monoclinic Li2Al2S3Se in #5 was studied in r2SCAN+D3(BJ)-ATM, where its ⟨ε_∞⟩ equals 4.174 and its long-wavelength index of refraction (isotropic average) equals 2.043.
Within r²SCAN, trigonal zirconium titanium nickel silicide ZrTi2Ni3Si3 in #156 (-1.5% equibiaxial strain in (0001)) is found to have an elastic strain energy of 7.118 meV atom⁻¹ and an average in-plane stress (tensile positive) of -5.213 GPa.
monoclinic HfSnSe3S in #8 was studied in PET-OMat-S+D3(BJ) (machine-learned potential), where its polycrystalline shear modulus in the Voigt-Reuss-Hill approximation equals 20.87 GPa, its Young's modulus (Voigt–Reuss–Hill average) equals 52.46 GPa, its highest zone-center phonon frequency of the computed cell equals 304.6 cm-1, its alloy formation enthalpy from the P3m1 parent compounds HfSnS4 and HfSnSe4 equals 4.873 meV atom⁻¹ and its Poisson's ratio (Hill) equals 0.257.
Within Tersoff (force field), orthorhombic Si7C in #38 (-2% equibiaxial strain in (010)) is found to have an elastic strain energy of 8.749 meV atom⁻¹ and an average in-plane stress (tensile positive) of -4.138 GPa.
Within MACE-MPA-0 (machine-learned potential), CsRbIn2O2 in Cm is found to have an E_f of -1.12 eV per atom.
Within HSE06, orthorhombic CdSnPAs in #24 is found to have an E_f of -0.18 eV per atom.
Within GGA-PBEsol, trigonal sodium lead iridium hydride NaPbIrH6 in #156 is found to have an E_f of -0.15 eV per atom.
rhombohedral AlB3N3As in #160 was studied in MACE-MPA-0 (machine-learned potential) (remark: without LO-TO splitting), where its highest optical phonon frequency at Γ equals 1090 cm-1.
monoclinic tin zinc oxide Sn2ZnO3 in #11 was studied in GGA-PBEsol, where its static relative permittivity equals 18.3.
Within r²SCAN, tetragonal indium gallium telluride InGaTe2 in #140 (-1.5% strain applied along the [100] axis) is found to have an elastic strain energy of 0.789 meV atom⁻¹ and an applied uniaxial stress (σ > 0 for tension) of -0.463 GPa.
orthorhombic Ta-Ru compound Ta3Ru in #63 was studied in HSE06, where its theoretical VBM–CBM gap equals 0.00 eV.
Within GGA-PBEsol, tetragonal Cs2Na2Mg4SbAs3 in #107 (-3.6% equibiaxial strain in (001)) is found to have a theoretical minimum vertical band gap of 0.888 eV.
orthorhombic barium strontium silicide BaSrSi in #62 was studied in MS-PBEl (remark: doubtful: it includes the strain energy of another functional's geometry), where its E_f equals -0.36 eV per atom.
Within SCAN+rVV10, rhombohedral LuZnPO in #166 (remark: doubtful: it includes the strain energy of another functional's geometry) is found to have an E_f of -2.04 eV per atom.
CuAu-I-type IrMn (+0.75% strain applied along the [001] axis) was studied in GGA-PBEsol, where its total magnetic moment per atom equals 0.00 μB per atom.
NiY2GeO6 in R-3 was studied in GGA-PBEsol, where its volume per atom equals 10.8 Å³ per atom.
Pt3Cd in Cmmm was studied in PET-OMat-S (machine-learned potential), where its E_f equals -0.19 eV per atom.
RbNa2SbO4 in I-42m (+3% biaxial strain in the (001) plane) was studied in HSE06, where its theoretical minimum vertical band gap equals 4.342 eV.
tetragonal Zr-Pd-In compound ZrPdIn2 in #123 was studied in rev-vdW-DF2, where its D(E) averaged from about 0.2 eV below to about 0.2 eV above E_F equals 0.425 states/eV per atom, its mean magnitude of the group velocity on the Fermi surface equals 5.936 10⁵ m/s, its polycrystalline shear modulus in the Voigt-Reuss-Hill approximation equals 42.88 GPa, its Young's modulus (Voigt–Reuss–Hill average) equals 113.7 GPa, its single-crystal elastic constant C11 equals 149.8 GPa and its single-crystal elastic constant C12 equals 81.31 GPa.
Within HSE06, tetragonal potassium nickel selenide KNi2Se2 in #139 (P = 8 GPa) is found to have a theoretical VBM–CBM gap of 0.00 eV. Experimentally, KNi2Se2 (I4/mmm) at ambient pressure has a band gap of 0 eV (a metal, no gap).
Within WC, orthorhombic cesium rubidium palladium chloride CsRbPdCl4 in #47 is found to have an E_f of -1.45 eV per atom.
tetragonal calcium yttrium ruthenium silicide CaYRu2Si2 in #99 was studied in HSE06, where its E_f equals -0.86 eV per atom.
AgBiF4 in I41/amd (+0.8% biaxial strain in the (001) plane) was studied in CAM-B3LYP, where its lowest zone-center optical phonon frequency (negative if imaginary) equals -38.00 cm-1.
Within r²SCAN, MgSc3Ru2 in P4/mmm is found to have a phonon resistivity ρ_ph perpendicular to c at T = 300 K of 13.41 μΩ-cm, a c-axis ρ_e-ph at 300 K of 10.24 μΩ-cm, an electron-phonon mass enhancement parameter λ of 0.239 and an electron MFP at 300 K of 11.05 nm.